Calculated properties

Formula, Space group, Case, measured, Theory, Result
TiNb3S6, "P6322, #182", -, -, r²SCAN+rVV10, ρ 4.79 g/cc; E_compound − E_competing phases -35 meV per atom; crystal binding energy relative to isolated atoms 5.86 eV atom⁻¹; density of states at the Fermi level 0.04 per eV per atom
GaSiO3, "P-31m, #162", -, -, DD-r²SCANH with spin-orbit coupling, energy by which the lowest direct gap exceeds the band gap with the DD-r2SCANH functional 0.00 eV
CaTiF6, "Fm-3m, #225", -, CaTiF6 (R-3m): volume 16.99 Å³/atom (diffraction), r2SCAN meta-GGA, V/N 17.5 Å³/atom
angelellite (Fe4O3(AsO4)2), "P-1, #2", transition: Néel, -, HSE06 fit to orders, molecular-field Néel point (HSE06 fit to ordered spin states) 688 K; Curie-Weiss temperature from HSE06 energy mapping -535 K; magnon bandwidth from HSE06 energy mapping 60 meV; spin-wave velocity vsw from exchange constants fitted to magnetic orders in HSE06 9.5 km s⁻¹